Computed values

Compound & Space group & System & Functional & Result & lab value \\
\hline
Cd3SSe2 & P3m1 & Br substituting for Se (site 1 of 4), 25% Br & PBEsol & lattice parameter along the a axis 4.257 Å; c-axis length 21.53 Å; average of the 4 shortest interatomic distances from the doping site 2.874 Å; relative change in volume per atom 4.066 % & - \\
reidite (zirconium silicate) & I4$_1$/a, No. 88 & point defect Nb$_{Zr}$, 1 in 4 & PBE & lattice parameter along the a axis 4.771 Å; c-axis length 10.49 Å; average of the 8 shortest interatomic distances from the doping site 2.195 Å; relative change in volume per atom -1.239 % & - \\
zinc blende boron phosphide & F-43m, No. 216 & point defect Si$_{B}$, 1 in 27 & PBE & lattice parameter along the a axis 4.576 Å; average of the 4 shortest interatomic distances from the doping site 2.175 Å; relative change in volume per atom 1.817 % & - \\
Pt2PbO4 & P-1 & Sn substituting for Pt (site 3 of 4), 1 in 8 & PBEsol & lattice parameter along the a axis 5.598 Å; lattice parameter b 6.163 Å; c-axis length 6.697 Å; average of the 4 shortest interatomic distances from the doping site 2.077 Å; relative change in volume per atom 1.839 % & - \\
AlBN2 & R3m & - & r2SCAN & lattice parameter along the a axis 2.853 Å; c-axis length 13.97 Å & - \\
WTe2 & Pmn21 & - & PBE+D3(BJ) & lattice parameter along the a axis 3.488 Å; lattice parameter b 6.265 Å; c-axis length 13.58 Å & a = 3.496, b = 6.282, c = 14.073 Å (orthorhombic Td, earlier experimental lattice parameter, on the paper's own axes) \\
monoclinic Al$_4$Ni$_3$ & C2/m, No. 12 & - & PBE & lattice parameter along the a axis 11.44 Å; lattice parameter b 3.883 Å; c-axis length 4.787 Å; calculated density 4.651 g/cc; average nearest-neighbor distance 2.416 Å; β (conventional cell) 107.5 ° & - \\
rhombohedral Mg$_2$GeSiO$_6$ & R3, No. 146 & point defect Ga$_{Ge}$, 1 in 4 & PBE & lattice parameter along the a axis 4.918 Å; c-axis length 13.76 Å; average of the 6 shortest interatomic distances from the doping site 2.003 Å; relative change in volume per atom 0.582 % & - \\
L12 PtFe$_3$ & - & - & PBEsol & lattice parameter along the a axis 3.667 Å & a = 3.73 Å (L1_2, ordered, below 850 C) \\
rhombohedral InScAl$_2$N$_4$ & R3m, No. 160 & point defect Ge$_{In}$, 1 in 4 & PBEsol & lattice parameter along the a axis 3.038 Å; c-axis length 29.92 Å; average of the 6 shortest interatomic distances from the doping site 2.187 Å; relative change in volume per atom -1.413 % & - \\
orthorhombic Ni$_3$Co$_3$MoTa & Amm2, No. 38 & vanadium at the Ta position, 1 in 4 & PBEsol & lattice parameter along the a axis 4.079 Å; lattice parameter b 5.059 Å; c-axis length 8.767 Å; average of the 12 shortest interatomic distances from the doping site 2.498 Å; relative change in volume per atom -1.143 % & - \\
trigonal Bi$_3$TeSe$_2$ & P-3m1, No. 164 & point defect P$_{Se}$ (site 2 of 2), 8.33% P & PBE+D3(BJ) & lattice parameter along the a axis 4.242 Å; c-axis length 23.14 Å; average of the 3 shortest interatomic distances from the doping site 2.744 Å; relative change in volume per atom -1.227 % & - \\